DFT results

[r²SCAN] MnGa2 (space group P4/mmm, No. 123): cell length a = 4.318 Å, lattice parameter c = 2.622 Å
[GGA-PBEsol] orthorhombic SrSnO3 (space group Pnma): cell length a = 5.738 Å, b-axis lattice constant = 8.077 Å, lattice parameter c = 5.706 Å [observed: a = 5.705, b = 8.068, c = 5.704 Å (powder XRD, on the paper's own axes)]